| formula | space group | theory | result | experiment |
|---|---|---|---|---|
| BiAs₂Te₃I₃ | P31m, no. 157 | r²SCAN | mass density 5.67 g/cc; energy relative to the most stable decomposition products 15 meV per atom; atomization energy per atom 2.29 eV/atom | - |
| Fe₂PdCl₈ | C2/m, no. 12 | r2SCAN+U+rVV10 | highest magnetic moment on any atom 3.84 μB; net magnetization 0.00 T; magnetic energy difference ΔE = E_other − EFM (lowest-energy other order) -7 meV per magnetic atom | - |
| Li2YBiI6 | P21/m | r2SCAN+D4 | volume 38.6 Å3/atom | - |
| TlCaHfF7 | Cmcm | HSE | calculated E_gap 6.80 eV | - |
| KNa₂AuH₅ | I4/mcm, no. 140 | r²SCAN | magnetization M 0.00 μB per atom | - |
| Li₅AgO₄ | I4̄, no. 82 | r2SCANh | volume 9.5 Å3/atom | - |
| EuBeTaO₅ | C2/c, no. 15 | r²SCAN | E_f -3.10 eV/atom | - |
| KVWBr₆ | P3, no. 143 | r2SCAN+U+rVV10 | calculated E_gap 3.17 eV | - |
| Ti6Si2B | P-62m | GGA-PBE | mass density 4.44 g/cc; energy relative to the most stable decomposition products -20 meV per atom; atomization energy per atom 5.89 eV/atom; total density of states (TDOS) at EF 0.59 per eV per atom | - |
| europium orthovanadate | I4₁/amd, no. 141 | the Hubbard-I limit (on PBEsol, with multiplets scaled to measurement) | valence state of the f-block ion (Hubbard-I limit) 3; valence-band-to-f charge-transfer energy in the Hubbard-I approximation 3.6 eV | - |
| SrGe₂O₅ | Pbam, no. 55 | HSE | volume 11.6 Å3/atom | - |
| SrLaCuCoO5 | Pmm2 | r2SCAN linear response, mean field | molecular-field Néel point from a linear-response calculation 898 K | - |
| Mn3V3O10 | P-1 | r2SCAN+U | mass density 4.30 g/cc | - |
| Sc₃Ni₃In₄ | Im3̄m, no. 229 | r²SCAN | magnetization M 0.00 μB per atom | - |
| La2I3 | C2/m | r2SCAN+rVV10 | mass density 5.42 g/cc; energy relative to the most stable decomposition products 91 meV per atom; atomization energy per atom 3.98 eV/atom | - |
| (SF₃)(SOF₂)(SO₃F) | P1, no. 1 | r2SCAN+D4 | energy relative to the most stable decomposition products 82 meV per atom | - |
| BaLu₂NiO₅ | Immm, no. 71 | HSE | calculated min. direct gap 3.91 eV | - |
| Ba₂Sn | Fm3̄m, no. 225 | r²SCAN | volume 49.8 Å3/atom | - |
| InGaAl₂Sb₄ | I4̄, no. 82 | r²SCAN | volume 30.6 Å3/atom | - |
| Li₂Zr₅N₇ | R3m, no. 160 | r²SCAN | magnetization M 0.00 μB per atom | - |
| BiHgOSeF | P4/nmm | optB86b-vdW | mass density 8.45 g/cc; energy relative to the most stable decomposition products 196 meV per atom | - |
| dolomite-type SrMg(CO₃)₂ | - | the Bethe-Salpeter equation (on r2SCAN's bands) | lowest singlet exciton binding energy from the Bethe–Salpeter equation 3.249 eV; energy of the first bright exciton relative to the lowest singlet exciton 1521 meV; total oscillator strength f_tot of the first bright exciton 0.37 per nm³; oscillator strength of the first bright exciton along its strongest polarization direction 0.6 per nm³; exciton singlet–triplet splitting 300.0 meV | - |
| SrCrP | P4/nmm | r²SCAN | E_f -0.79 eV/atom | - |
| half-Heusler LiAlGe | - | the RPA on formation and cohesion (on PBEsol's orbitals) | ACFDT-RPA formation energy -0.37 eV/atom; atomisation energy per atom within the random phase approximation (RPA) 3.15 eV/atom | - |
| RhPtAl₂ | P4/mmm, no. 123 | r²SCAN | volume 13.8 Å3/atom | - |
| chalcopyrite silver gallium selenide | - | HSE | calculated E_gap 1.39 eV | band gap = 1.8 eV (chalcopyrite, 298 K) |
| La₂Al₂I | P6₃/mmc, no. 194 | GGA-PBE | volume 29.7 Å3/atom | volume = 29.14 Å³/atom (diffraction) |
| Hf₅HgF₂ | P3m1, no. 156 | r2SCAN+rVV10 | mass density 12.57 g/cc; energy relative to the most stable decomposition products 120 meV per atom; atomization energy per atom 5.73 eV/atom; total density of states (TDOS) at EF 0.36 per eV per atom | - |
| Hf2Ni2Sn | P42/mnm | GGA-PBE | mass density 11.57 g/cc; energy relative to the most stable decomposition products 13 meV per atom; atomization energy per atom 5.66 eV/atom; total density of states (TDOS) at EF 0.47 per eV per atom | - |
| MgTiN₂ | R3̄m, no. 166 | rev-vdW-DF2 | E_f -1.50 eV/atom | - |
| EuReB4 | Cmmm | r²SCAN | bulk modulus B0 209 GPa | - |
| MnTe | F-43m | r2SCAN+rVV10 | mass density 4.91 g/cc; energy relative to the most stable decomposition products 29 meV per atom; atomization energy per atom 3.52 eV/atom | MnTe (P63/mmc): cohesive energy = 585 kJ/mol (heats of formation); MnTe (hexagonal, P63/mmc): density = 6 g/cm³ (298 K) |